formula; symmetry; system; observed; method; remark; result
LaZr2N4; Fd-3m, cubic; -; -; r2SCAN meta-GGA; the magnetic order is undecided; "maximum on-site magnetic moment 0.12 μ_B; magnetization 0.05 T; absolute DOS spin polarization at EF 21 %; magnetic energy difference ΔE = E_other − EFM (lowest-energy other order) 2 meV per magnetic atom"
orthorhombic GeS; -; -; smallest direct gap = 1.6 eV (single crystal, room-temperature absorption), band gap = 1.8 eV (orthorhombic); HSE06 hybrid DFT; -; "calculated Eg^dir 1.70 eV; calculated band gap including spin-orbit coupling 1.68 eV"
La2CuAlO6; R-3, rhombohedral; -; -; r2SCAN meta-GGA; -; compression modulus 182 GPa
Cu5O4Cl; P21/m, monoclinic; -; -; r2SCAN+U+rVV10; -; "shear elastic modulus 21 GPa; Young's modulus E 58 GPa"
CsRh6Al4Te2; P4/mmm; -; -; r2SCAN meta-GGA; -; magnetization M 0.00 μB/atom
Rh2TiAl; I4/mmm; (102) surface; -; r2SCAN meta-GGA; -; WF 3.98 eV
Ti4C3N(01-18); R-3m, rhombohedral; -; -; learned potential, on a structure that it relaxed and DFT didn't; -; "H adsorption energy from a machine-learned potential (geometry optimized with that potential, not DFT) -0.29 eV; N adsorption energy from a machine-learned potential (geometry optimized with that potential, not DFT) 0.23 eV; MLIP-predicted adsorption energy difference (H minus N) at the MLIP-optimized geometry without DFT reoptimization -0.51 eV"
orthorhombic CaHfO3(121); -; -; -; r2SCAN meta-GGA; -; surface formation energy 1.48 J/m2
Li6Al7O14; R-3, rhombohedral; -; -; r2SCAN meta-GGA; -; "mass per unit volume 3.36 g/cc; E_coh per atom 5.64 eV/atom; DOS at the Fermi level 0.191 per eV per atom"
ScGaO3; C2/m, monoclinic; -; -; r2SCAN+rVV10; -; "mass per unit volume 4.62 g/cc; E_coh per atom 6.18 eV/atom"
MnIrSi2; Fm-3m, cubic; compare: mixture; -; DFT (PBEsol); -; "PBEsol equilibrium volume 11.78 Å3/atom; PBEsol formation energy -0.535 eV/atom"
TlZnO(AsO4); Pnnm, orthorhombic; -; -; r2SCAN meta-GGA; -; "shear elastic modulus 25 GPa; Young's modulus E 67 GPa"
NaIn2SbN4; Pmn21; -; -; r2SCAN+rVV10; -; formation energy from the elements -0.06 eV/atom
NaZr3Pd2N; Fd-3m, cubic; -; -; DFT (PBEsol); -; formation energy from the elements -0.73 eV/atom
NaMo2O5; C2/m, monoclinic; -; -; r2SCAN meta-GGA; -; formation energy from the elements -2.02 eV/atom
Cs2Cd3S4(100); Pnma, orthorhombic; -; -; r2SCAN+rVV10; -; E_vac − E_VBM 3.22 eV
NbMn2Co4Sn4; P4/mmm; -; -; r2SCAN meta-GGA; -; compression modulus 50 GPa
Sc3Al2N2; I4/mmm, tetragonal; -; -; r2SCAN meta-GGA; -; formation energy from the elements -1.37 eV/atom
CdSnI4; P-3m1, trigonal; interstitial hydrogen; -; the study of a defect (r2SCAN+rVV10, against HSE06's band edges); -; E_f(defect) at EF = (EV + EC)/2 for the most favorable chemical potentials 1.73 eV
Na3As; P63cm, hexagonal; -; -; HSE06 hybrid DFT; -; "calculated Eg^dir 0.75 eV; calculated band gap including spin-orbit coupling 0.67 eV"
La2Hg5Ga3; Cmmm; -; -; r2SCAN meta-GGA; -; "mass per unit volume 10.04 g/cc; energy above the convex hull of competing phases 96 meV per atom; E_coh per atom 2.26 eV/atom; DOS at the Fermi level 0.54 per eV per atom"
Lu3ScCr6O24; C2; -; -; r2SCAN meta-GGA; -; "mass per unit volume 4.72 g/cc; energy above the convex hull of competing phases 20 meV per atom; E_coh per atom 5.54 eV/atom"
Y5ZnSb3; P63/mcm, hexagonal; -; -; r2SCAN+rVV10; -; magnetization M 0.26 μB/atom
Ba4Zn5As4O3; I-4m2, tetragonal; -; -; r2SCAN+rVV10; -; formation energy from the elements -1.44 eV/atom
Zn2Ge3Ta2O13; P-1; (100) surface; -; r2SCAN meta-GGA; -; surface formation energy 1.10 J/m2
Tl2HfO3; Pnma, orthorhombic; -; -; r2SCAN+rVV10; -; cell volume per atom 20.8 Å3/atom
MoO3; P6322, hexagonal; -; MoO3 (Pnma): volume = 12.69 Å³/atom (diffraction); r2SCAN meta-GGA; -; cell volume per atom 14.7 Å3/atom
Ba4Cu3O6(SO4); I-43m, cubic; -; -; r2SCAN+U; -; formation energy from the elements -1.98 eV/atom
CaInPTe(10-10); P63mc, hexagonal; -; -; r2SCAN+rVV10; -; surface formation energy 0.43 J/m2
Cu3Ti3O8; R-3m; (0001) surface; -; r2SCAN meta-GGA; -; surface formation energy 0.34 J/m2
Sc2Zr2Tl2C3; P-3m1, trigonal; -; -; r2SCAN meta-GGA; -; "mass per unit volume 7.81 g/cc; energy above the convex hull of competing phases 2 meV per atom; E_coh per atom 5.88 eV/atom; DOS at the Fermi level 0.16 per eV per atom"
Co2BeZn; P4/mmm, tetragonal; spin polarization neglected; -; r2SCAN meta-GGA; -; cell volume per atom 10.0 Å3/atom